{"formula": "TiHfBaEuO6", "sg": "F-43m, cubic", "case": "biaxially strained by -1% in the (001) plane", "xc": "CHGNet 0.3.0+D3(BJ) (machine-learned potential)", "V/N [Å^3/atom]": 13}
{"formula": "YNa2Te2F", "sg": "Cmmm, orthorhombic", "xc": "PET-MAD-S 1.6 (machine-learned potential)", "V/N [Å^3/atom]": 29}
{"formula": "hcp Li", "sg": "P63/mmc, hexagonal", "xc": "DFT-PBE", "V/N [Å^3/atom]": 20, "observed": "volume 21.34 Å³/atom (78 K, diffraction)"}
{"formula": "siderite (FeCO3)", "sg": "R-3c, rhombohedral", "case": "-3% axial strain in the [1-100] direction", "xc": "DFT-PBEsol", "V/N [Å^3/atom]": 9, "observed": "unstrained FeCO3 (R-3c): volume 9.76 Å³/atom (diffraction)"}
{"formula": "cubic SnCaO3", "xc": "DFT-PBEsol", "V/N [Å^3/atom]": 13, "observed": "volume 12.28 Å³/atom (diffraction)"}
{"formula": "Hf4CdAlC2", "sg": "P-6m2", "xc": "MACE-MPA-0 (machine-learned potential)", "V/N [Å^3/atom]": 17}
{"formula": "Hg2Sb2Te5", "sg": "P3m1, trigonal", "case": "P3m1 ordering, 29% unlike pairs", "xc": "DFT-PBEsol", "V/N [Å^3/atom]": 29}
{"formula": "ZrRuCo2Si4", "sg": "Pm", "case": "at 8 GPa", "xc": "DFT-PBEsol", "V/N [Å^3/atom]": 13}
{"formula": "PdPtSe4", "sg": "P21/c, monoclinic", "xc": "rev-vdW-DF2", "V/N [Å^3/atom]": 22}
{"formula": "Zn4TeSeS2", "sg": "Cm, monoclinic", "xc": "Stillinger-Weber (force field)", "V/N [Å^3/atom]": 23}
{"formula": "Ga2LuYO6", "sg": "I-42m, tetragonal", "case": "P = 2.5 GPa", "xc": "PET-MAD-S 1.6 (machine-learned potential)", "V/N [Å^3/atom]": 11}
{"formula": "Ti2Hf", "sg": "C2/m, monoclinic", "case": "-2.4% axial strain in the [001] direction", "xc": "PET-OMat-S (machine-learned potential)", "V/N [Å^3/atom]": 19}